According to r2SCAN+rVV10, Sb2SeS2 [Pnma] has a Vzz at the Se nucleus of -35.3 ×10²¹ V/m² and an EFG asymmetry parameter η at the Se site of 0.29.
According to r²SCAN, CrMnAs2 [P-3m1] has a Bader partial charge averaged over Cr sites of 0.98 e, a Bader partial charge averaged over Mn sites of 0.95 e and a Bader partial charge averaged over As sites of -0.96 e.
According to r²SCAN, TbPtGe2 [Immm] has an interband part of Im ε(ω) at a photon energy of 0.5 eV of 33, an interband part of Im ε(ω) at a photon energy of 0.75 eV of 29, an interband part of Im ε(ω) at a photon energy of 1 eV of 20, an interband part of Im ε(ω) at a photon energy of 1.25 eV of 16, an interband part of Im ε(ω) at a photon energy of 1.5 eV of 19 and an interband part of Im ε(ω) at a photon energy of 2 eV of 19.
At the r2SCAN+rVV10 level, SnGeAsP [P3m1] shows a worst-axis ρ0λ of 915 ×10⁻¹⁶ Ω m².
At the r²SCAN level, La3Co4Al2 [C2/m] shows a Vzz at the Al nucleus of 3.05 ×10²¹ V/m², an EFG asymmetry parameter η at the Al site of 0.30, a magnitude of CQ(Al) of 10.8 MHz and a max. NQR freq. (Al) of 3.18 MHz.
At the r²SCAN level, Co3Sn2 [R-3m] shows a plasma energy of 3.91 eV, a Fermi-surface rms average of vF of 4.54 ×10⁵ m/s, a ρλ of 18.4 ×10⁻¹⁶ Ω m², a smallest principal plasma frequency of 3.65 eV, a maximum plasma frequency of 4.04 eV and a best-axis ρλ of 18.4 ×10⁻¹⁶ Ω m².
At the r2SCAN+U level, MgCrP2O7 [C2] shows an elastic modulus c46 of 22.9 GPa.
According to r²SCAN, Cu4Al3 [R-3] has an interband part of Im ε(ω) at a photon energy of 0.5 eV of 22, an interband part of Im ε(ω) at a photon energy of 0.75 eV of 11, an interband part of Im ε(ω) at a photon energy of 1 eV of 15, an interband part of Im ε(ω) at a photon energy of 1.25 eV of 26, an interband part of Im ε(ω) at a photon energy of 1.5 eV of 35 and an interband part of Im ε(ω) at a photon energy of 2 eV of 35.
According to r²SCAN, V2W3Mo [C2/m] has a reflectivity at 450 nm of 55 %, a reflectivity at 550 nm of 56 %, a reflectivity at 633 nm of 59 % and a reflectivity at 650 nm of 59 %.
At the r2SCAN+rVV10 level, Ca3SbP [P21/c] shows a volume of 28.0 Å³ per atom.
According to r²SCAN, Ca3Ni3Al [Cmcm] has a shear modulus of 29.1 GPa, a Young's modulus of 75.2 GPa, a ν of 0.29, a D_calc of 3.82 g cm⁻³, a B of 59.3 GPa and a universal anisotropy index A^U of 0.13.
At the r²SCAN level, Y3Zn3Ga8 [Immm] shows an interband part of Im ε(ω) at a photon energy of 0.5 eV of 78, an interband part of Im ε(ω) at a photon energy of 0.75 eV of 46, an interband part of Im ε(ω) at a photon energy of 1 eV of 41, an interband part of Im ε(ω) at a photon energy of 1.25 eV of 44, an interband part of Im ε(ω) at a photon energy of 1.5 eV of 36 and an interband part of Im ε(ω) at a photon energy of 2 eV of 28.
At the r2SCAN+rVV10 level, TlBe2NpCl8 [R-3] shows a theoretical E_gap of 1.91 eV.
At the r²SCAN level, HfCo4Ge6 [I-42m] shows a minimum Co–Ge interatomic distance of 2.29 angstrom and a minimum Hf–Co interatomic distance of 2.79 angstrom.
At the r²SCAN level, CeCu2Si2 [I4/mmm] shows a Bader volume averaged over Ce sites of 19.5 Å³, a Bader volume averaged over Cu sites of 13.9 Å³ and a Bader volume averaged over Si sites of 17.3 Å³.
According to r2SCAN+rVV10, FrNaCdSe2 [I-4m2] has a volume of 30.7 Å³ per atom.
At the r²SCAN level, ZrPt [Pnma] shows a volume of 19.1 Å³ per atom. In experiments on ZrPt (Pm-3m), the volume is 18.13 Å³/atom (diffraction).
At the r²SCAN level, NaPtUS3 [Cmcm] shows an electron effective mass me* along the a direction of 3.0 m_0, an electron effective mass me* along the b direction of 7.9 m_0 and an electron effective mass along [001] of 9.1 m_0.
At the r²SCAN level, the 119Sn Mössbauer effect in Ba8PdSn2 [C2/m] shows an isomer shift (IS) at the Sn site relative to CaSnO3 or SnO2 of 1.94 mm/s, a tin quadrupole splitting Δ of -0.55 mm/s and a Vzz at the Sn nucleus of 6.08 ×10²¹ V/m².
According to r²SCAN, LaAu4Si2 [Cmmm] has a N(EF) including spin-orbit coupling of 0.32 per eV per atom.
At the r²SCAN level, RbCrVS3 [P21/m] shows a hole effective mass along [001] of 0.85 m_0 and a b-axis hole effective mass of 2.0 m_0.
According to r²SCAN, La5Cu3 [P4/mmm] has a minimum La–Cu interatomic distance of 3.11 angstrom.
According to r²SCAN, Ag2Al13 [P-1] has an elastic modulus c11 of 141 GPa, an elastic modulus c12 of 70.8 GPa, an elastic modulus c13 of 68.8 GPa, an elastic modulus c22 of 137 GPa, an elastic modulus c23 of 69.5 GPa and an elastic modulus c33 of 150 GPa.
At the r²SCAN level, RbBaPO4 (rubidium barium orthophosphate) [Pnma] shows a r²SCAN bandgap excluding SOC of 5.98 eV.